First-principles data

At the PBEsol level, MoPt (Pmma) shows a lattice constant a of 4.455 Å, a lattice constant b of 2.718 Å, a lattice constant c of 4.913 Å, a density of 16.25 g/cm³ and a mean distance to the nearest neighbour of 2.718 Å. When it is measured, a = 4.475, b = 2.729, c = 4.914 Å (on the paper's own axes). When MoPt (phase not stated) is measured, the density is 15.7 g/cm³ (approximate). At the PBEsol level, hexagonal close-packed rhenium (under an applied pressure of 4 GPa) shows a lattice constant a of 2.742 Å, a lattice constant c of 4.430 Å, a density of 21.45 g/cm³, a mean distance to the nearest neighbour of 2.722 Å, a shortest distance from Re to its first shell of neighbours of 2.722 Å and a longest distance from Re to its first shell of neighbours of 2.742 Å. Experiment gives Re (hcp, P63/mmc) at ambient pressure a density of 21.03 g/cm³. Experiment gives Re (hexagonal, P63/mmc) at ambient pressure a = 2.76, c = 4.458 Å. According to r²SCAN, rocksalt lead monoselenide (Fm-3m) has a lattice constant a of 6.179 Å, a density of 8.058 g/cm³, a mean distance to the nearest neighbour of 3.089 Å, a shortest distance from Pb to its first shell of neighbours of 3.089 Å and a longest distance from Pb to its first shell of neighbours of 3.089 Å. When it is measured, a = 6.117 Å (cubic) and the density is 8.3 g/cm³. According to r²SCAN, cuprite red copper oxide has a lattice constant a of 4.257 Å, a density of 6.160 g/cm³, a mean distance to the nearest neighbour of 1.843 Å, a shortest distance from O to its first shell of neighbours of 1.843 Å and a longest distance from O to its first shell of neighbours of 1.843 Å. Experimentally, it has a = 4.27 Å (cuprite) and a density of 6 g/cm³ (293 to 298 K). According to r²SCAN, ZrSiC2 (P3m1) (biaxial ε∥ = -1.5%, (0001) plane) has a lattice constant a of 3.327 Å, a lattice constant c of 5.487 Å, a density of 4.524 g/cm³, a mean distance to the nearest neighbour of 1.949 Å, a shortest distance from Si to its first shell of neighbours of 1.856 Å and a longest distance from Si to its first shell of neighbours of 1.991 Å. According to r²SCAN, vacancy-ordered double perovskite cesium chlorostannate (Fm-3m) has a lattice constant a of 10.46 Å, a density of 3.469 g/cm³, a mean distance to the nearest neighbour of 2.731 Å and a mean distance from Cl to its nearest neighbour of 2.454 Å. Experimentally, it has a = 10.355 Å (powder, diffraction). At the PBEsol level, B1 strontium monoselenide (under an applied pressure of 6 GPa) shows a lattice constant a of 5.990 Å, a density of 5.148 g/cm³, a mean distance to the nearest neighbour of 2.995 Å, a shortest distance from Se to its first shell of neighbours of 2.995 Å, a longest distance from Se to its first shell of neighbours of 2.995 Å and a change in volume of -9.989 %. As measured, SrSe (Fm-3m) at ambient pressure has a density of 4.54 g/cm³. As measured, SrSe (cF8, Fm-3m) at ambient pressure has a = 6.23 Å. According to r²SCAN, TiSiC2 (P3m1) (+2.25% uniaxial strain along [11-20]) has a lattice constant a of 3.245 Å, a lattice constant c of 5.090 Å, a density of 3.530 g/cm³, a mean distance to the nearest neighbour of 1.914 Å, a shortest distance from Ti to its first shell of neighbours of 1.972 Å and a longest distance from Ti to its first shell of neighbours of 2.117 Å. At the PBEsol level, φ-AgIn2 (I4/mcm) shows a lattice constant a of 6.792 Å, a lattice constant c of 5.665 Å, a density of 8.578 g/cm³, a mean distance to the nearest neighbour of 2.899 Å, a shortest distance from In to its first shell of neighbours of 2.933 Å and a longest distance from In to its first shell of neighbours of 3.632 Å. Experimentally, it has a = 6.869, c = 5.604 Å (tetragonal). According to PBEsol, B2 TiRu (Pm-3m) has a lattice constant a of 3.046 Å, a density of 8.749 g/cm³, a mean distance to the nearest neighbour of 2.638 Å, a shortest distance from Ru to its first shell of neighbours of 2.638 Å and a longest distance from Ru to its first shell of neighbours of 2.638 Å. As measured, TiRu (Pm-3m) has a = 3.067 Å (diffraction). According to PBEsol, rocksalt stannous telluride (Fm-3m) has a lattice constant a of 6.279 Å, a density of 6.607 g/cm³, a mean distance to the nearest neighbour of 3.140 Å and a mean distance from Sn to its 6 nearest neighbours of 3.140 Å. Experiment gives it a = 6.302 Å (NaCl type, 300 K, Te-saturated) and a density of 6.45 g/cm³ (cubic). At the PBEsol level, zircon-type lutetium(III) phosphate (I4_1/amd) shows a lattice constant a of 6.795 Å, a lattice constant c of 5.952 Å, a density of 6.524 g/cm³, a mean distance to the nearest neighbour of 1.665 Å, a shortest distance from O to its first shell of neighbours of 1.548 Å and a longest distance from O to its first shell of neighbours of 1.548 Å. When it is measured, a = 6.785, c = 5.947 Å (xenotime, single crystal, single-crystal X-ray diffraction) and the density is 6.53 g/cm³. At the PBEsol level, HAlO2 (Pmn2_1) shows a lattice constant a of 2.837 Å, a lattice constant b of 4.183 Å, a lattice constant c of 4.698 Å, a density of 3.574 g/cm³, a mean distance to the nearest neighbour of 1.357 Å and a shortest distance from Al to its first shell of neighbours of 1.880 Å. In experiments on it, a = 2.832, b = 4.224, c = 4.713 Å (diffraction, on the paper's own axes) and the density is 3.533 g/cm³ (δ). According to PBEsol, α-elemental magnesium (under an applied pressure of 0.5 GPa) has a lattice constant a of 3.156 Å, a lattice constant c of 5.147 Å, a density of 1.818 g/cm³, a mean distance to the nearest neighbour of 3.153 Å, a shortest distance from Mg to its first shell of neighbours of 3.153 Å and a longest distance from Mg to its first shell of neighbours of 3.156 Å. Measurements on Mg (HCP, P63/mmc) at ambient pressure find a density of 1.74 g/cm³ (298 K). Measurements on Mg (hexagonal, P63/mmc) at ambient pressure find a = 3.2, c = 5.2 Å (293 K). At the PBEsol level, half-Heusler YNiSb shows a lattice constant a of 6.271 Å, a density of 7.256 g/cm³, a mean distance to the nearest neighbour of 2.715 Å, a shortest distance from Ni to its first shell of neighbours of 2.715 Å and a longest distance from Ni to its first shell of neighbours of 2.715 Å. Experiment gives it a = 6.312 Å (diffraction). At the PBEsol level, otavite (CdCO3) (R-3c) (+0.75% uniaxial strain along [0001]) shows a lattice constant a of 4.941 Å, a lattice constant c of 16.34 Å, a density of 4.972 g/cm³, a mean distance to the nearest neighbour of 1.493 Å, a shortest distance from Cd to its first shell of neighbours of 2.298 Å and a longest distance from Cd to its first shell of neighbours of 2.298 Å. In experiments on unstrained CdCO3 (R-3c), a = 4.92, c = 16.296 Å (X-ray powder diffraction). In experiments on unstrained CdCO3 (calcite type (otavite), R-3c), the density is 5.0265 g/cm³ (299 K, X-ray diffraction). At the PBEsol level, PtCoO2 (R-3m) (+4.5% biaxial strain in the (0001) plane) shows a lattice constant a of 2.937 Å, a lattice constant c of 17.30 Å, a density of 11.02 g/cm³, a mean distance to the nearest neighbour of 1.937 Å, a shortest distance from Pt to its first shell of neighbours of 1.976 Å and a longest distance from Pt to its first shell of neighbours of 1.976 Å. Measurements on unstrained PtCoO2 (delafossite, R-3m) find a = 2.823, c = 17.808 Å (hexagonal setting, powder XRD). According to PBEsol, CuAu-ordered Ga0.5Al0.5N has a lattice constant a of 3.142 Å, a lattice constant c of 4.424 Å, a density of 4.741 g/cm³ and a mean distance to the nearest neighbour of 1.908 Å. At the PBEsol level, LuNi2 Laves phase (Fd-3m) shows a lattice constant a of 6.971 Å, a density of 11.47 g/cm³ and a mean distance to the nearest neighbour of 2.606 Å. When it is measured, a = 7.064 Å (diffraction). According to PBEsol, wurtzite CdSe (P63mc) has a lattice constant a of 4.307 Å, a lattice constant c of 7.031 Å, a density of 5.627 g/cm³, a mean distance to the nearest neighbour of 2.636 Å and a shortest distance from Cd to another atom of 2.636 Å. Measurements on it find a = 4.3, c = 7.01 Å (wurtzite, 300 K) and a density of 5.66 g/cm³ (cadmoselite, wurtzite type, X-ray density). At the PBEsol level, C (Fd-3m) (at 10 GPa) shows a lattice constant a of 3.529 Å, a density of 3.632 g/cm³, a mean distance to the nearest neighbour of 1.528 Å, a shortest distance from C to its first shell of neighbours of 1.528 Å, a longest distance from C to its first shell of neighbours of 1.528 Å and a change in volume of -2.116 %. In the lab, C (diamond, Fd-3m) at ambient pressure shows a = 3.56 Å and a density of 3.513 g/cm³ (293 K, gem quality). According to PBEsol, InBN2 (P-4m2) (biaxial ε∥ = -1%, (110) plane) has a lattice constant a of 2.917 Å, a lattice constant c of 4.598 Å, a density of 6.523 g/cm³, a mean distance to the nearest neighbour of 1.769 Å, a shortest distance from In to its first shell of neighbours of 2.098 Å and a longest distance from In to its first shell of neighbours of 2.098 Å. According to PBEsol, gamma titanium monoaluminide (under an applied pressure of 4 GPa) has a lattice constant a of 2.766 Å, a lattice constant c of 3.996 Å, a density of 4.066 g/cm³, a mean distance to the nearest neighbour of 2.766 Å, a shortest distance from Al to its first shell of neighbours of 2.766 Å and a longest distance from Al to its first shell of neighbours of 2.796 Å. In the lab, TiAl (tetragonal P4/mmm) shows a = 2.831, c = 4.067 Å (phase in multiphase Ta-doped Ti-Al alloy, XRD Rietveld refinement). In the lab, TiAl (γ, L1_0, P4/mmm) at ambient pressure shows a density of 3.837 g/cm³. According to PBEsol, fcc lanthanum metal (Fm-3m) has a lattice constant a of 5.151 Å, a density of 6.749 g/cm³, a mean distance to the nearest neighbour of 3.643 Å and a mean distance from La to its 12 nearest neighbours of 3.643 Å. In experiments on La (Fm-3m), a = 5.303 Å (β, fcc, above 310 C) and the density is 6.19 g/cm³ (β (fcc, A1), phase stable above 310 C). At the PBEsol level, alpha-tungsten monocarbide (biaxial ε∥ = +3%, (0001) plane) shows a lattice constant a of 2.985 Å, a lattice constant c of 2.797 Å, a density of 15.06 g/cm³, a mean distance to the nearest neighbour of 2.220 Å, a shortest distance from C to its first shell of neighbours of 2.220 Å and a longest distance from C to its first shell of neighbours of 2.220 Å. In the lab, unstrained WC (hexagonal, P-6m2) shows a density of 15.77 g/cm³ (X-ray density). In the lab, unstrained WC (α, hexagonal, P-6m2) shows a = 2.906, c = 2.839 Å. According to r²SCAN, alpha-germanium(II) telluride (R3m) (under an applied pressure of 1 GPa) has a lattice constant a of 4.167 Å, a lattice constant c of 10.79 Å, a density of 6.146 g/cm³, a mean distance to the nearest neighbour of 2.810 Å, a shortest distance from Ge to its first shell of neighbours of 2.810 Å and a longest distance from Ge to its first shell of neighbours of 3.223 Å. Experimentally, GeTe (R3m) at ambient pressure has a = 4.16, c = 10.677 Å (powder XRD) and a density of 6.2 g/cm³. At the r²SCAN level, beta-trilithium antimonide (uniaxial strain ∥ [111]: -1.5%) shows a lattice constant a of 6.500 Å, a density of 3.449 g/cm³, a mean distance to the nearest neighbour of 2.785 Å, a shortest distance from Sb to its first shell of neighbours of 2.784 Å, a longest distance from Sb to its first shell of neighbours of 2.825 Å and a mean transverse strain of 0.037 %. Experiment gives unstrained Li3Sb (β, Fm-3m) a density of 3.29 g/cm³. Experiment gives unstrained Li3Sb (β, cubic, Fm-3m) a = 6.56 Å. According to PBEsol, fcc calcium metal has a lattice constant a of 5.455 Å, a density of 1.640 g/cm³ and a mean distance to the nearest neighbour of 3.857 Å. Measurements on it find a = 5.588 Å (α, cF4, 298 K) and a density of 1550 kg/m³ (α fcc, 298 K). At the PBEsol level, aluminium arsenide (uniaxial strain ∥ [111]: -2%) shows a lattice constant a of 5.661 Å, a density of 3.733 g/cm³, a mean distance to the nearest neighbour of 2.437 Å, a shortest distance from Al to its first shell of neighbours of 2.437 Å, a longest distance from Al to its first shell of neighbours of 2.456 Å and a mean transverse strain of 0.444 %. In the lab, unstrained AlAs (F-43m) shows a density of 3.7 g/cm³. In the lab, unstrained AlAs (zincblende, F-43m) shows a = 5.66 Å (291 K). At the PBEsol level, AgCuAl2 (P2/m) shows a lattice constant a of 4.560 Å, a lattice constant b of 2.863 Å, a lattice constant c of 4.853 Å, a density of 6.327 g/cm³, a mean distance to the nearest neighbour of 2.668 Å and a β of the conventional cell of 111.0 °. According to PBEsol, L12 AuCu3 has a lattice constant a of 3.715 Å, a density of 12.55 g/cm³ and a mean distance to the nearest neighbour of 2.627 Å. As measured, it has a = 3.74 Å (diffraction). According to r²SCAN, GaBAs2 (P-4m2) (biaxial ε∥ = -2.4%, (001) plane) has a lattice constant a of 3.573 Å, a lattice constant c of 5.441 Å, a density of 5.506 g/cm³, a mean distance to the nearest neighbour of 2.191 Å, a shortest distance from Ga to its first shell of neighbours of 2.373 Å and a longest distance from Ga to its first shell of neighbours of 2.373 Å.